{"formula": "PdTi₂Si₂", "sg": "No. 127", "xc": "r2SCAN meta-GGA", "atomic volume [Å³/atom]": 14.7}
{"formula": "TiSc₂SiC", "sg": "No. 123", "xc": "MACE-MPA-0 (machine-learned potential)", "atomic volume [Å³/atom]": 16.1}
{"formula": "ordered Cd₀.₆Zn₀.₄Se₀.₄S₀.₄Te₀.₂", "sg": "No. 44", "xc": "optPBE-vdW", "atomic volume [Å³/atom]": 27.0}
{"formula": "Cs2TeBr3Cl3", "sg": "Cm", "xc": "BLYP", "atomic volume [Å³/atom]": 41.7}
{"formula": "CuNa₂PS₄", "sg": "No. 121", "xc": "PET-OMat-S (machine-learned potential)", "atomic volume [Å³/atom]": 22.1}
{"formula": "Li₂O", "sg": "No. 225", "case": "-4.5% biaxial strain parallel to (110)", "xc": "rigid-ion Morse (force field)", "atomic volume [Å³/atom]": 7.8, "experiment": "unstrained Li2O (Fm-3m): volume = 8.22 Å³/atom (diffraction)"}
{"formula": "ordered Na₀.₅Rb₀.₅BiTe₂", "sg": "No. 5", "xc": "r2SCAN meta-GGA", "atomic volume [Å³/atom]": 39.9}
{"formula": "SbAl3As4", "sg": "P3m1", "xc": "SOGGA", "atomic volume [Å³/atom]": 25.0}
{"formula": "PtHfSe₃Te", "sg": "No. 156", "xc": "r2SCAN+D3(BJ)", "atomic volume [Å³/atom]": 25.0}
{"formula": "RuMo₃", "sg": "No. 123", "xc": "DFT-LDA", "atomic volume [Å³/atom]": 14.7}
{"formula": "Ga₄Ti₂La", "sg": "No. 139", "xc": "DFT (PBEsol)", "atomic volume [Å³/atom]": 18.1}
{"formula": "ordered Ba₀.₅Sr₀.₅NbO₃", "sg": "No. 225", "xc": "HSE06 hybrid DFT", "atomic volume [Å³/atom]": 13.3}
{"formula": "ordered MoAs₀.₅P₀.₅", "sg": "No. 44", "xc": "BEEF-vdW", "atomic volume [Å³/atom]": 15.5}
{"formula": "HgAu₂SiS₂Se₂", "sg": "No. 5", "xc": "vdW-DF2", "atomic volume [Å³/atom]": 28.7}
{"formula": "Sn3PO4F3", "sg": "R3", "xc": "r2SCAN meta-GGA", "atomic volume [Å³/atom]": 17.4, "experiment": "volume = 17.34 Å³/atom (diffraction)"}
{"formula": "HgSnS₂", "sg": "No. 156", "case": "uniaxial strain ε = +1.5% along [112̄0]", "xc": "HSE06 hybrid DFT", "atomic volume [Å³/atom]": 30.5}
{"formula": "Pt₂P₃N", "sg": "No. 4", "xc": "r2SCAN meta-GGA", "atomic volume [Å³/atom]": 14.2}
{"formula": "BeP", "sg": "No. 12", "xc": "AM05", "atomic volume [Å³/atom]": 14.6}
{"formula": "ordered Sn₀.₂₅Si₀.₂₅Ge₀.₅", "sg": "No. 156", "case": "at a pressure of 4.5 GPa", "xc": "DFT (PBEsol)", "atomic volume [Å³/atom]": 23.3}
{"formula": "MnCr₂Ta", "sg": "No. 216", "xc": "optB88-vdW", "atomic volume [Å³/atom]": 12.9}
{"formula": "YKPo₂", "sg": "No. 194", "xc": "DFT (PBEsol)", "atomic volume [Å³/atom]": 36.9}
{"formula": "Cd₂ZnSTe₂", "sg": "No. 119", "xc": "DFT (PBEsol)", "atomic volume [Å³/atom]": 28.8}
{"formula": "Ga2AlP3", "sg": "I-4m2", "case": "at 3 GPa", "xc": "PET-OMat-S+D3(BJ) (machine-learned potential)", "atomic volume [Å³/atom]": 19.5}
{"formula": "PtK₂P₂", "sg": "No. 63", "xc": "MACE-MPA-0+D3(BJ) (machine-learned potential)", "remark": "doubtful: it relaxed to a cell whose proportions differ from the given one's by over 8%", "atomic volume [Å³/atom]": 25.2}
{"formula": "BaVNiP2", "sg": "I-4m2", "case": "+0.8% biaxial strain in the (110) plane", "xc": "r2SCAN meta-GGA", "atomic volume [Å³/atom]": 19.7}
{"formula": "PbSn₃Te₄", "sg": "No. 221", "xc": "DFT-LDA", "atomic volume [Å³/atom]": 30.7}
{"formula": "InVO₂", "sg": "No. 166", "xc": "DFT (PBEsol)", "atomic volume [Å³/atom]": 12.9}
{"formula": "Cs₂H₂FI₃", "sg": "No. 42", "xc": "DFT-LDA", "atomic volume [Å³/atom]": 34.8}
{"formula": "ordered CsCuS₀.₅Se₀.₅", "sg": "No. 38", "xc": "MACE-MPA-0+D3(BJ) (machine-learned potential)", "atomic volume [Å³/atom]": 33.9}
{"formula": "MoVS₂Se₂", "sg": "No. 187", "xc": "r2SCAN+rVV10", "atomic volume [Å³/atom]": 19.1}
{"formula": "Sn₆SiO₈", "sg": "No. 216", "xc": "DFT-LDA", "atomic volume [Å³/atom]": 17.6, "experiment": "Sn6SiO8 (P63mc): volume = 18.77 Å³/atom (diffraction)"}
{"formula": "SnHgSr", "sg": "No. 186", "case": "uniaxial strain ε = -1% along [0001]", "xc": "PET-MAD-S 1.6 (machine-learned potential)", "atomic volume [Å³/atom]": 29.1}